* tetragonal BaO2 (I4/mmm): r²SCAN ΔHf -2.1 eV per atom; vs experiment: formation enthalpy -629.7 kJ/mol (298 K)
* monoclinic NaNiO2: revPBE C33 173 GPa, C44 52.3 GPa, C66 70.9 GPa
* CsCl-type TlI (Pm-3m): OFR2 calculated lowest direct bandgap 2.14 eV; vs experiment: TlI (Cmcm): band gap 2.8 eV
* MoSi2-type Hf2Cu (I4/mmm): revPBE+D3 ΔHf -0.1 eV per atom
* A15 Ti3Ir (Pm-3n): HSE06+D3 lattice parameter along the a axis 4.906 Å; vs experiment: a = 5.007 Å (Cr3Si type (A15))
* triclinic CuWO4 (P-1): LDA, Reuss's bound, as under hydrostatic pressure compression modulus 100 GPa; vs experiment: bulk modulus 139 GPa (triclinic cuproscheelite, high-pressure powder x-ray diffraction)
* CuAl2-type FeGe2: vdW-DF-cx spin magnetic moment μS on the iron atom 1.42 μB; vs experiment: ordered moment 1.2 μB (tetragonal Al2Cu type, for Fe)
* NiSO4·H2O (C2/c): revPBE+D3 (remark: D3 may have made this false; in its own antiferromagnetic order) net magnetization 0.0 μB/atom
* Ti2InC (P63/mmc): optB88-vdW compression modulus 130 GPa; vs experiment: bulk modulus 148 GPa (211 MAX phase, hexagonal, powder, 300 K, high-pressure synchrotron XRD in DAC)
* ZrS3 (P21/m): BEEF-vdW lattice parameter along the a axis 5.232 Å, cell length b 3.656 Å, lattice constant c 9.466 Å, unit-cell angle β 97.17 degrees; vs experiment: a = 5.134, b = 3.636, c = 9.003 Å (powder XRD, on the paper's own axes)
* anatase TiO2 (I41/amd): r2SCAN+rVV10 (remark: without LO-TO splitting) highest optical phonon frequency at Γ 636 cm^-1; vs experiment: highest zone-centre phonon 639 cm⁻¹ (anatase, powder, Raman)
* K3B6O10Cl (R3m): vdW-DF2 ΔHf -2.6 eV per atom
* half-Heusler TiCoSb: r2SCAN+rVV10 spin magnetic moment μS on the titanium atom 0.00 μB, spin magnetic moment μS on the cobalt atom 0.00 μB
* Zn3As2 (P42/nmc): PBE+D3 cell volume per atom 20 Å3/atom; vs experiment: volume 20.33 Å³/atom (diffraction)
* spinel ZnSc2S4: MS2 lattice parameter along the a axis 10.483 Å; vs experiment: a = 10.483 Å (spinel)
* Si: HSE calculated lowest direct bandgap 3.32 eV; vs experiment: smallest direct gap 3.4 eV (300 K)